* Li2TeI6, neutral tellurium vacancy (V_Te) in a sheet, 63-atom cell: DFT-LDA total spin moment per cell 2 Bohr magnetons, largest local magnetic moment (spin contribution) 0.323 Bohr magnetons
* WSi(101) surface [P4/nmm], 11.0 Å film: DFT-LDA DOS near E_F (about ±0.2 eV) 0.366 states/eV per atom
* A15 V3Ni, tungsten at the nickel position (W_Ni), 1 in 8: DFT (PBEsol) substitutional energy 0.77 eV
* KCrS2 [P-3m1]: HSE06 hybrid DFT largest local magnetic moment (spin contribution) 2.945 Bohr magnetons; vs observed: KCrS2 (R-3m): ordered moment 3.04 μB (powder, for Cr, neutron diffraction)
* Ca2YAg [P4mm]: DFT (PBEsol) DOS near E_F (about ±0.4 eV) 1.137 states/eV per atom
* B2 rhodium aluminide [Pm-3m], platinum at the rhodium position (Pt_Rh), 1 in 16: BEEF-vdW DOS near E_F (about ±0.4 eV) 0.416 states/eV per atom
* Hf4S4SeTe3 [P3m1], lanthanum at the hafnium position (La_Hf) (next to 3 S and 3 Se), 1 in 12: r2SCAN+D3(BJ) lattice parameter along the a axis 3.798 Å, c 24.84 Å, average distance from the impurity site to the 6 nearest atoms 2.921 Å, lattice volume change on a per-atom basis 0.932 %
* K2TiNbO6 [P4mm], manganese at the titanium position (Mn_Ti), 1 in 4: r2SCAN meta-GGA (remark: doubtful) substitutional energy 4.01 eV
* Mg7InSn2 [I4/mmm]: PET-OMat-S (machine-learned potential) elastic stiffness coefficient c44 19.27 GPa, VRH Poisson's ratio 0.321, longitudinal sound velocity v_l (polycrystalline) 4.192 km s⁻¹, v_t (polycrystal) 2.152 km s⁻¹, Debye temperature (elastic) 245.6 K
* TaRu2Rh [P4/mmm], neutral ruthenium on the rhodium site (Ru_Rh), 32-atom cell: r2SCAN+SOC DOS near E_F (about ±0.4 eV) 0.928 states/eV per atom
* Sn3Si4Ge7 [R3], carbon at the germanium position (C_Ge) (site 2 of 3), 1 in 14: DFT (PBEsol) substitutional energy 1.84 eV
* Zr2Pt2AlBi(110) surface [I-42d], 4.5 Å film: r2SCAN+SOC (remark: doubtful: it includes the strain energy of another functional's geometry) surface energy per unit area 1.61 J m⁻²
* MgZr4Cu(101) surface [P4/mmm], 12.1 Å film: DFT (PBEsol) DOS near E_F (about ±0.2 eV) 1.003 states/eV per atom
* MgYGe [I4/mmm]: HSE06 hybrid DFT calculated bandgap 0.00 eV
* ZnHg2Te3 [Cmc21]: MACE-MPA-0+D3(BJ) (machine-learned potential) v_t (polycrystal) 1.408 km s⁻¹, Debye temperature (elastic) 147.3 K
* InAlBSb3 [Imm2], (010) surface, 6.2 Å film: DFT (PBEsol) WF 4.68 eV
* Zr2N2O(100) surface [C2/m], 15.6 Å film: r2SCAN meta-GGA mean distance to the closest neighbouring atom 2.112 Å, film thickness measured between the outermost atomic centers 14.23 Å, minimum atomic pair distance r_min 2.026 Å
* MgCo6Zn6 [C2/m], gold at the cobalt position (Au_Co) (site 1 of 2), 1 in 12: SevenNet-l3i5 (machine-learned potential) substitutional energy -0.06 eV
* RuGeSi(100) surface [P4/nmm], 10.2 Å film: HISS+SOC (remark: doubtful) WF 5.00 eV
* pyrite-type rhodium dioxide(001) surface, 14.4 Å film: DFT (PBEsol) DOS near E_F (about ±0.2 eV) 0.814 states/eV per atom
* MgTi [P4/nmm], (101) surface, 13.7 Å film: DFT (PBEsol) surface energy per unit area 1.43 J m⁻²
* TaFeB [P-62m], (10-10) surface, 10.2 Å film: PET-OMat-S (machine-learned potential) surface energy per unit area 3.53 J m⁻²
* ZrSn3S7Se [Pm], atomically thin sheet, 1 layer: r2SCAN+D3(BJ) electron effective mass m* 0.36 mₑ
* MgRuO3 [P6322]: r2SCAN meta-GGA Debye temperature (elastic) 547.6 K